Q: What does r²SCAN give for Ni3MgB2 in P6222, #180?
A: The bulk modulus is 208 GPa.

Q: What does r²SCAN give for U2MgCaO8 in C2/m, #12?
A: The bulk modulus is 123 GPa.

Q: What does r²SCAN give for NiCoB in Fmmm, #69?
A: The bulk modulus is 265 GPa.

Task: estimate the r²SCAN result for CdLuB in P-3m1, #164.
Answer: bulk modulus 87 GPa

Task: estimate the r2SCAN+rVV10 result for Zn5ClO31N9 in P1, #1.
Answer: bulk modulus 19 GPa

Q: What does GGA-PBE give for Be3CO2N2 in P-4m2, #115?
A: The bulk modulus is 259 GPa.

Q: What does r²SCAN give for CaMgAu2 in P21/m?
A: The bulk modulus is 47 GPa.

Q: What does r²SCAN give for RhRuLiSb in P4/nmm, #129 (no spin)?
A: The bulk modulus is 173 GPa.

Q: What does r²SCAN give for Zn3Ni4As in Im-3m, #229?
A: The bulk modulus is 170 GPa.

Q: What does r²SCAN give for Os2Re5B4 in R-3m, #166?
A: The bulk modulus is 377 GPa.

Q: What does r2SCAN+rVV10 give for AlSiTe3 in P-31m, #162?
A: The bulk modulus is 30 GPa.

Task: estimate the r²SCAN result for MgAl2Si2 in P-3m1.
Answer: bulk modulus 70 GPa

Task: estimate the r²SCAN result for VSi2 (vanadium disilicide) in I4/mmm, #139.
Answer: bulk modulus 187 GPa
Measurements on VSi2 (P6222) find a bulk modulus of 167.2 GPa (single crystal, Hill average of measured single-crystal elastic constants).

Q: What does r²SCAN give for CdSO4 (cadmium sulfate) in P3121, #152?
A: The bulk modulus is 41 GPa.

Task: estimate the GGA-PBE result for ScAsO4 (scandium arsenate) in I41/a, #88.
Answer: bulk modulus 153 GPa

Q: What does r²SCAN give for SrCrMoO7 in Aem2?
A: The bulk modulus is 22 GPa.

Q: What does r²SCAN give for ReOs3B in P63mc?
A: The bulk modulus is 400 GPa.

Task: estimate the r²SCAN result for MnB4O5N2 in Imm2.
Answer: bulk modulus 284 GPa

Task: estimate the r²SCAN result for Pb2Hf3C2 in R-3m, #166 (no spin).
Answer: bulk modulus 85 GPa

Q: What does r²SCAN give for NiCr2B2 in Immm, #71?
A: The bulk modulus is 216 GPa.

Task: estimate the r²SCAN result for Ba2CeTaO6 in C2/m.
Answer: bulk modulus 134 GPa

Q: What does r²SCAN give for TaZrScB6 in P6mm, #183?
A: The bulk modulus is 248 GPa.

Task: estimate the r²SCAN result for InAu2Pa2 in P4/mbm, #127.
Answer: bulk modulus 107 GPa

Q: What does r²SCAN give for ZrLi2P2 in P-3m1, #164?
A: The bulk modulus is 69 GPa.

Task: estimate the GGA-PBE result for Be2Gd2O5 in C2/c, #15.
Answer: bulk modulus 144 GPa

Task: estimate the r²SCAN result for EuBe2P2 in P-3m1.
Answer: bulk modulus 82 GPa

Q: What does GGA-PBE give for TbNiGe2 in Cmcm?
A: The bulk modulus is 100 GPa.

Task: estimate the r²SCAN result for Pt3LiNa2 in P63/mmc, #194.
Answer: bulk modulus 88 GPa

Q: What does r2SCAN+rVV10 give for ThSeS in Pnma, #62?
A: The bulk modulus is 102 GPa.

Q: What does r²SCAN give for LaB6 (lanthanum hexaboride) in Pm-3m, #221?
A: The bulk modulus is 181 GPa.
Experiment gives it a bulk modulus of 164 GPa (CaB6 type).

Q: What does r2SCAN+rVV10 give for Si3B18As8S in P321, #150?
A: The bulk modulus is 63 GPa.

Q: What does GGA-PBE give for Na4SiS4 (sodium orthothiosilicate) in P42/nmc, #137?
A: The bulk modulus is 29 GPa.